Simulation summary

In the lab, LiVO3 (C2/c) shows a band gap of 3.1 eV (powder, 295 K, diffuse reflectance). Within HSE06, LiVO₃ (lithium metavanadate) in No. 14 is found to have a computed smallest direct gap of 4.69 eV.

Within r2SCAN, the (001) surface plane of Ca₃NdCu₂Al₂O₁₀ in No. 4 is found to have a surface energy σ of 1.08 J m-2.